In3Te4 (R-3m) (-0.75% uniaxial strain parallel to [1-100]) was studied in HSE06+D3(BJ), where its V/N equals 29.0 Å3/atom.
Mg2Si (Fm-3m) (-1% biaxial strain in the (111) plane) was studied in DFT (PBEsol), where its strain energy equals 1.816 meV atom⁻¹ and its average in-plane stress (σ_xx + σ_yy)/2 (tensile > 0) equals -1.395 GPa.
When Li3O4P (Pnma) is measured, the highest zone-centre phonon is 1153 cm⁻¹ (powder, infrared absorption). Within r2SCAN meta-GGA, Li3O4P (I-42m) (remark: without LO-TO splitting) is found to have a highest Γ-point phonon frequency of 1010 cm-1.
Within PET-MAD-S 1.6 (machine-learned potential), BaCaAu2P2 (P-3m1) is found to have a G_VRH of 38.44 GPa, a Young's modulus (Voigt–Reuss–Hill average) of 96.49 GPa, a second-order elastic constant C11 of 142.3 GPa, a second-order elastic constant C12 of 47.09 GPa, a second-order elastic constant C13 of 34.77 GPa and a second-order elastic constant C33 of 91.03 GPa.
Na8Se3S (Pm-3m) was studied in HSE06@PBE, where its theoretical E_gap equals 3.06 eV.
I2KTl (R3m) (+1.5% uniaxial strain parallel to [11-20]) was studied in SG4, where its min. optical phonon freq. at Γ (imag. as negative) equals 39.50 cm-1, its average high-frequency dielectric constant equals 4.043 and its mean long-wavelength refractive index equals 2.011.
BaNNi2Si2 (I4/mmm) was studied in WC, where its V/N equals 15.4 Å3/atom.
Zr2CrN (R-3m) was studied in DFT (PBEsol), where its magnetic moment per atom equals 0.42 μ_B/atom.
Cr4N (Cmmm) (at 5 GPa) was studied in SCAN, where its DOS near E_F (about ±0.2 eV) equals 1.081 states/eV per atom.
Within DFT (PBEsol), BiLaO2Se (I4mm) (remark: doubtful: two programs disagree under PBEsol) is found to have an average high-frequency dielectric constant of 8.997 and a mean long-wavelength refractive index of 2.999.
Within r2SCAN meta-GGA, CaMn3O6 (R3) is found to have a direction-averaged hole mass m_h (harmonic mean) of 2.494 m_e and a largest single-site spin moment (m_max) of 4.087 μB.
Within DFT (PBEsol), La2Ni3Sn (P-6m2) is found to have a theoretical E_gap of 0.00 eV.
Measurements on unstrained AlAs (F-43m) find a smallest direct gap of 3.13 eV (Gamma-Gamma). AlAs (+1% (111) biaxial strain, out-of-plane dimension fixed) was studied in DFT (PBEsol), where its theoretical direct band gap equals 1.661 eV.
Measurements on NaNbO3 (Pbcm) find a formation enthalpy of -1315.9 kJ/mol (298 K). NaNbO3 (P4mm) was studied in HSE06 hybrid DFT, where its ΔH_f equals -2.57 eV atom⁻¹.
Within SOGGA, CuTa3 (P4/mmm) is found to have a DOS near E_F (about ±0.2 eV) of 0.935 states/eV per atom and an average Fermi velocity of 3.553 10⁵ m/s.
InNb5 (P4/mmm) was studied in r2SCAN meta-GGA, where its V/N equals 18.6 Å3/atom.